Computed values

Calculations on RuCo3GeSi3 (R3) with DFT-PBE yield an a-axis lattice constant of 6.422 Å and a lattice constant c of 8.023 Å.
Calculations on substitutional C on the N site (site 4 of 4) in trigonal MoTaN2 (No. 156) (25% C) with DFT (r2SCAN) yield an a-axis lattice constant of 2.923 Å, a lattice constant c of 11.47 Å, an average distance from the dopant site to its 6 nearest neighbors of 2.222 Å and a change in cell volume per atom of 1.846 %.
Calculations on tetragonal VTaN (No. 129) with DFT (r2SCAN) yield an a-axis lattice constant of 3.052 Å and a lattice constant c of 7.461 Å.
Calculations on SrCdAl2Sb (P3m1) with DFT-PBEsol yield an a-axis lattice constant of 4.343 Å, a lattice constant c of 8.242 Å, a volumetric mass density of 4.635 g/cm³, an average nearest-neighbour interatomic distance of 2.812 Å and an average nearest-neighbor distance around Cd (CN = 4) of 2.669 Å.
With DFT-PBEsol, we obtain for Co3Zn2 (P3m1) an a-axis lattice constant of 2.537 Å and a lattice constant c of 20.47 Å.
Calculations on tetragonal Al3AgLa (No. 107) with DFT (r2SCAN) yield an a-axis lattice constant of 4.357 Å and a lattice constant c of 11.11 Å.
Calculations on tetragonal perovskite SRO (No. 140) with DFT (r2SCAN) yield an a-axis lattice constant of 5.524 Å and a lattice constant c of 7.987 Å.
With DFT-PBE, we obtain for N substituting for B in AlB2-type YB2 (P6/mmm) (under -1% of biaxial strain in the (0001) plane, 1 in 16) an a-axis lattice constant of 3.263 Å, a lattice constant c of 3.861 Å, an average distance from the dopant site to its 3 nearest neighbors of 1.993 Å and a change in cell volume per atom of -0.347 %.
With DFT (r2SCAN), we obtain for monoclinic CoNiB2 (No. 11) an a-axis lattice constant of 3.886 Å, a cell parameter along the b axis of 2.979 Å, a lattice constant c of 5.636 Å, a volumetric mass density of 7.451 g/cm³, an average nearest-neighbour interatomic distance of 1.933 Å and a β (conventional cell) of 107.9 degrees.
With DFT (r2SCAN), we obtain for substitutional Te on the P site (site 2 of 2) in monoclinic ordered Ta0.5Nb0.5P (No. 7) (1 in 16) an a-axis lattice constant of 4.747 Å, a cell parameter along the b axis of 4.749 Å, a lattice constant c of 6.209 Å, an average distance from the dopant site to its 6 nearest neighbors of 2.675 Å and a change in cell volume per atom of 2.064 %.
Calculations on substitutional Ge on the Si site (next to 6 Co and 3 Pd) in hexagonal PdCoSi (No. 189) (1 in 9) with DFT-PBEsol yield an a-axis lattice constant of 5.957 Å, a lattice constant c of 3.611 Å, an average distance from the dopant site to its 9 nearest neighbors of 2.403 Å and a change in cell volume per atom of 0.811 %.
In the lab, Ru2Zr (P63/mmc) shows a = 5.144, c = 8.504 Å (C14). With DFT-PBEsol, we obtain for C14 Laves phase Ru2Zr an a-axis lattice constant of 5.115 Å and a lattice constant c of 8.483 Å.
Calculations on Te substituting for As (site 2 of 3) in Al2PAs (Pm) (1 in 12) with DFT (r2SCAN) yield an a-axis lattice constant of 6.856 Å, a cell parameter along the b axis of 3.949 Å, a lattice constant c of 9.679 Å, an average distance from the dopant site to its 4 nearest neighbors of 2.666 Å and a change in cell volume per atom of 0.712 %.
Calculations on substitutional Br on the S site (next to 3 Ta) in trigonal WTaS2Se2 (No. 156) (1 in 8) with PBE+D3(BJ) yield an a-axis lattice constant of 3.294 Å, a lattice constant c of 12.50 Å, an average distance from the dopant site to its 3 nearest neighbors of 2.668 Å and a change in cell volume per atom of 1.544 %.
Calculations on substitutional Hf on the Ti site in hexagonal Ti2CS (No. 194) (1 in 16) with DFT (r2SCAN) yield an a-axis lattice constant of 3.219 Å, a lattice constant c of 11.29 Å, an average distance from the dopant site to its 3 nearest neighbors of 2.231 Å and a change in cell volume per atom of 1.336 %.
Measurements on CaGaN (P4/nmm) find a = 3.57, c = 7.558 Å (Z phase, filled θ-CuTi type). Calculations on CaGaN (P4/nmm) with DFT-PBEsol yield an a-axis lattice constant of 3.532 Å and a lattice constant c of 7.464 Å.
With DFT-PBE, we obtain for substitutional Ag on the Cd site in orthorhombic ZnCdSSe (No. 25) (1 in 8) an a-axis lattice constant of 4.015 Å, a cell parameter along the b axis of 4.107 Å, a lattice constant c of 5.924 Å, an average distance from the dopant site to its 4 nearest neighbors of 2.576 Å and a change in cell volume per atom of -0.675 %.
Experiment gives KYF4 (trigonal, P31) a density of 3.49 g/cm³ (300 K). Calculations on rhombohedral KYF4 (potassium yttrium tetrafluoride) (No. 166) with DFT-PBE yield an a-axis lattice constant of 4.026 Å, a lattice constant c of 21.12 Å, a volumetric mass density of 3.427 g/cm³, an average nearest-neighbour interatomic distance of 2.317 Å and a shortest interatomic distance of 2.158 Å.
Calculations on Ru2Pt2NiAl5 (P4mm) with DFT-PBE yield an a-axis lattice constant of 3.076 Å, a lattice constant c of 14.53 Å, a volumetric mass density of 9.494 g/cm³, an average nearest-neighbour interatomic distance of 2.573 Å and a shortest interatomic distance of 2.513 Å.
With DFT-PBEsol, we obtain for substitutional Sn on the Ga site in trigonal GaInCu2O4 (No. 164) (1 in 4) an a-axis lattice constant of 3.193 Å, a lattice constant c of 11.58 Å, an average distance from the dopant site to its 6 nearest neighbors of 2.155 Å and a change in cell volume per atom of 3.857 %.
With DFT-PBEsol, we obtain for a substitutional Pd atom in cubic Ni (nickel) (No. 225) (1 in 27) an a-axis lattice constant of 3.483 Å, an average distance from the dopant site to its 12 nearest neighbors of 2.501 Å and a change in cell volume per atom of 1.681 %.
Calculations on trigonal MoWS3Te (No. 156) with rev-vdW-DF2 yield an a-axis lattice constant of 3.257 Å and a lattice constant c of 12.75 Å.
Calculations on rhombohedral ZnCdTeSe (No. 160) with DFT-PBEsol yield an a-axis lattice constant of 4.305 Å, a lattice constant c of 21.00 Å, a volumetric mass density of 5.682 g/cm³, an average nearest-neighbour interatomic distance of 2.537 Å, an average nearest-neighbor distance around Se (CN = 4) of 2.591 Å and an average nearest-neighbor distance around Te (CN = 4) of 2.674 Å.
Experiment gives PbO (Pbcm) a = 5.891, b = 5.489, c = 4.775 Å (diffraction, on the paper's own axes) and a density of 9.56 g/cm³ (massicot (β), synthetic). With PBE+D3(BJ), we obtain for beta-PbO (Pbcm) an a-axis lattice constant of 5.869 Å, a cell parameter along the b axis of 5.532 Å, a lattice constant c of 4.789 Å, a volumetric mass density of 9.533 g/cm³, an average nearest-neighbour interatomic distance of 2.256 Å and an average interlayer spacing of 5.869 Å.
Calculations on InAl2Sb3 (P1) with DFT (r2SCAN) yield an a-axis lattice constant of 4.454 Å, a cell parameter along the b axis of 7.723 Å and a lattice constant c of 11.78 Å.
Experiment gives K2PtCl4 (P4/mmm) a = 7.004 Å (tetragonal). With DFT (r2SCAN), we obtain for tetragonal K2PtCl4 (potassium tetrachloroplatinate) (No. 123) an a-axis lattice constant of 7.033 Å and a lattice constant c of 4.128 Å.
Calculations on FeAl2B6 (R-3m) with DFT-PBE yield an a-axis lattice constant of 5.159 Å and a lattice constant c of 9.609 Å.
Calculations on substitutional P on the Se site (site 1 of 4) in orthorhombic MoW2NbSe8 (No. 44) (12.5% P) with PBE+D3(BJ) yield an a-axis lattice constant of 3.317 Å, a cell parameter along the b axis of 24.75 Å, a lattice constant c of 5.731 Å, an average distance from the dopant site to its 3 nearest neighbors of 2.420 Å and a change in cell volume per atom of -2.228 %.
With DFT (r2SCAN), we obtain for tetragonal Al9CuAg2 (No. 123) an a-axis lattice constant of 3.985 Å and a lattice constant c of 11.97 Å.
With DFT (r2SCAN), we obtain for anatase hafnium oxide an a-axis lattice constant of 3.979 Å and a lattice constant c of 10.47 Å.
Experiment gives Ta2C (P-3m1) a = 3.105, c = 4.944 Å (hcp). Calculations on α-tantalum hemicarbide with DFT-PBEsol yield an a-axis lattice constant of 3.096 Å and a lattice constant c of 4.922 Å.
Calculations on Nb substituting for Hf in Li2HfWO6 (R3) (1 in 4) with DFT-PBE yield an a-axis lattice constant of 5.204 Å, a lattice constant c of 13.91 Å, an average distance from the dopant site to its 6 nearest neighbors of 2.017 Å and a change in cell volume per atom of -0.338 %.